{"compound": "AgAu₂(0001)", "space_group": "P-3m1, No. 164", "system": "21.1 Å thick film", "method": "PBEsol+D3(BJ)", "surface energy γ [J/m^2]": 1.64}
{"compound": "tantalum(IV) sulfide", "space_group": "R-3m, No. 166", "system": "isolated sheet, 3 ML", "experimental value": "TaS2 (P63/mmc): work function = 5.6 eV", "method": "PBE", "work function [eV]": 5.17}
{"compound": "BeGeAs₂(11-20)", "space_group": "R3m, No. 160", "system": "5.7 Å thick film", "method": "rev-vdW-DF2", "remark": "doubtful", "density of states within about 0.2 eV of the Fermi energy [states/eV per atom]": 0.263}
{"compound": "α-germanium monotelluride(11-20)", "system": "4.2 Å thick film", "method": "PW91", "remark": "doubtful: it includes the strain energy of another functional's geometry", "surface energy γ [J/m^2]": 0.15}